r²SCAN+U predicts that the triclinic Mo7Ca8Ba8SeF56 (0 1 1) surface (P1, #1) (remark: perhaps lowered by a distortion) has a surface energy σ of 0.44 J m⁻².

r²SCANh predicts that triclinic CdBe15Si16As16P16 (P1, #1) has a formation energy of -0.37 eV per atom.

r²SCAN+U gives interstitial O in murdochite-type MnNi6O8 (Fm-3m, #225) an O binding energy (one added atom) of -1.90 eV, a lattice volume expansion due to a single oxygen interstitial of 10.4 Å3, a ΔM_tot of the cell on adding one O atom of 0.00 μ_B and an unsigned volume change induced by one extra oxygen atom of 10.41 Å3.

r2SCAN predicts that the orthorhombic V3GeN (1 3 0) surface (Cmcm, #63) has a work function Φ of 4.21 eV.

r²SCAN+rVV10 gives the tetragonal ZrZnN2 (0 0 1) surface (I41/amd, #141) (remark: the crystal distorts in a learned potential) an ionisation potential from a semi-local functional of 3.91 eV and an electron affinity (semilocal DFT) of 2.83 eV.

G₀W₀@r²SCAN, before the exciton predicts that cubic ordered Ge0.125Si0.875 (P-43m, #215) has a theoretical G0W0 band gap without excitonic effects of 1.10 eV.

r2SCAN predicts that the monoclinic ZrHf4N4 (3 1 -2) surface (C2/m, #12) (remark: on (31−2), next to Hf) has a kinetic barrier to dissociation of surface-bound H2 with the r2SCAN meta-GGA of 0.11 eV, a r2SCAN TS energy for H2 dissociation relative to the gas-phase molecule and clean surface of -0.14 eV and a final-state energy for H2 dissociation onto adjacent sites (r2SCAN) of -0.93 eV.

r2SCAN predicts that the triclinic SnCa2GeSi2O10 (1 1 0) surface (P-1, #2) has an ionisation energy of 6.80 eV.

Experiment gives Ca2Si (Pnma) a formation enthalpy of -168 kJ/mol, or -0.5804 eV/atom (powder, 298 K, Knudsen effusion mass spectrometry and microbalance). r2SCAN gives orthorhombic Ca2Si (Pnma, #62) a formation energy of -0.55 eV per atom.

r²SCANh predicts that SrZr(AsO4)2 (C2/m) (no spin) has a formation energy of -2.39 eV per atom.

r2SCAN gives the monoclinic Rh3Fe4 (3 1 0) surface (C2/m, #12) a surface energy σ of 2.39 J m⁻².

Experiment gives Na2ZrO3 (C2/c) a density of 4 g/cm³. r2SCAN predicts that Na2ZrO3 (C2/m) (no spin) has a ρ of 4.13 g/cm³ and a cohesion energy of 5.54 eV per atom.

r²SCAN+rVV10 predicts that the (100) surface of CsLaZnTe3 (Cmcm) (atoms: as cut) has an ionisation potential from a semi-local functional of 4.56 eV and an electron affinity (semilocal DFT) of 2.75 eV.

r2SCAN gives tetragonal ZnCuAgSiTe4 (I-4, #82) a mean atomic volume of 28.2 Å3/atom.

r²SCAN+rVV10 gives the monoclinic Bi3LaS6 (1 0 0) surface (P21/m, #11) a surface energy σ of 0.45 J m⁻².

r2SCAN predicts that monoclinic Hf5Se (C2/m, #12) has a magnetic moment of 0.00 μB per atom.

r²SCAN, against HSE06's band edges gives the Co interstitial in monoclinic B4C (Cm, #8) a donor CTL below the CB minimum of 2.21 eV, an acceptor level position above E_v of 2.47 eV and a trap depth of the deepest defect level, relative to the nearest band edge of 1.59 eV.

r2SCAN predicts that orthorhombic AlTm2Te (Cmcm, #63) has a G-modulus of 42 GPa and a Young modulus of 104 GPa.

RPBE gives the orthorhombic IrNi3 (0 1 0) surface (Pnma, #62) a RPBE adsorption energy of O of 0.138 eV.

r²SCAN+rVV10, against HSE06's band edges predicts that interstitial H in NaNbSe2 (P63/mmc) has a trap depth of the deepest defect level, relative to the nearest band edge of 0.15 eV, a donor CTL below the CB minimum of 0.15 eV and a formation energy of interstitial H⁺ with the Fermi level at the valence band maximum of 0.72 eV.

a Pourbaix diagram (r²SCAN, with tabulated energies of ions and oxides) predicts that cubic AlPtMgLi (F-43m, #216) (pH: 7) has an aqueous decomposition free energy ΔG_pbx at 1.23 V and pH 7 of 4.24 eV per atom, a fraction of atoms, not counting oxygen and hydrogen, that pass into solution or the gas phase at pH 7 and a potential of 1.23 V of 50 % and a volume ratio of oxygen-containing solid products to the parent phase at pH 7 and 1.23 V of 1.3.

r2SCAN gives the orthorhombic Be2AsN3 (1 0 0) surface (Cmc21, #36) an ionisation energy of 6.61 eV.

an optimally tuned hybrid (PBE-based, with a spin-orbit correction) gives PbUO4 (Pbcm) a min. direct gap minus E_g (optimally tuned hybrid DFT) of 0.05 eV.

r2SCAN gives the tetragonal Fe7Ge (1 1 4) surface (I4/mmm, #139) a work function Φ of 4.74 eV.